Calculated properties

ScTaO₄ in #115, at the lattice parameters of YTaO₄ by PBE => theoretical smallest direct gap 2.889 eV
HfZrNi₂Sn₂ in #160 by GW (G₀W₀@PBE) => theoretical band gap 0.83 eV
beta-Ga2O3 in C2/m by optB88-vdW => volume 10.8 Å³ per atom; vs measured: volume = 10.44 Å³/atom (273 K, diffraction)
CoSe in P63/mmc, at 2 GPa by PBE => density of states within about 0.2 eV of the Fermi level 0.976 states/eV per atom, mean Fermi velocity 3.097 10⁵ m/s
BeZrCTe in R3m by r2SCAN+rVV10 => density of states within about 0.2 eV of the Fermi level 0.671 states/eV per atom, mean Fermi velocity 3.945 10⁵ m/s
Ga2Al2AsSb3 in Pm by PBE => theoretical band gap 0.00 eV
GaAl₂Sb₃ in #44, uniaxial strain ∥ [010]: +1.5% by PBEsol => hole mass (harmonic mean over directions) 0.124 m_e, energy relative to the unstrained cell 1.523 meV/atom, uniaxial stress, positive in tension 1.133 GPa
In₅AlP₄As₂ in #156, -3% biaxial strain in (0001), no Poisson relaxation by r²SCAN => energy relative to the unstrained cell 25.34 meV/atom, mean in-plane stress, positive in tension -5.606 GPa
SrHfBi₂Sb₂ in #39, +3% biaxial strain in (100), no Poisson relaxation by PBEsol (remark: doubtful) => energy relative to the unstrained cell 20.69 meV/atom
NiFe in #166, (0001) in-plane biaxial strain of +1% by PBE => magnetic moment 1.64 μB per atom; vs measured: unstrained NiFe (alloy, Fm-3m): saturation moment per atom = 1.64 μB (magnetic induction)
W2GeSi3 in P2/m, +3.38% shear strain between [001] and [010] by PBEsol+SOC => density of states within about 0.4 eV of the Fermi level 0.165 states/eV per atom
GaScO3 in R3m by PBEsol => lowest optical phonon at the zone centre (negative if imaginary) 100.5 cm⁻¹, mean electronic relative permittivity 4.832, long-wavelength refractive index (mean over directions) 2.198, birefringence (extraordinary less ordinary index) -0.099
AgAu₃O₂ in #166, (0001) in-plane biaxial strain of +1.5% by PBEsol (remark: without LO-TO splitting) => highest zone-center phonon 560 cm⁻¹
ordered Al₀.₇₅Ga₀.₂₅N in #221, at a pressure of 9 GPa by HSE06@PBE => theoretical band gap 3.48 eV; vs measured: Al0.75Ga0.25N (alloy, wurtzite, P63mc): band gap = 5.25 eV (film, 300 K, deep-UV photoluminescence)
SrTiO₃ in #99 by PBEsol => energy relative to the Amm2 structure 0.05 meV/atom
SnO2 in Pbcn, on the lattice of PbO2 by PBEsol (remark: doubtful) => density of states within about 0.4 eV of the Fermi level 0.034 states/eV per atom